How well do first-principles methods describe C6H4ClN3 (Fdd2)?

Volume
- calculated, HSE06+D3(BJ): 11.52 Å³/atom
- calculated, rVV10: 11.2 Å³/atom
- calculated, r2SCAN+D3(BJ): 11.3 Å³/atom
- calculated, r2SCAN+rVV10: 11.12 Å³/atom
- lab: 11.94 Å³/atom (293 K, diffraction)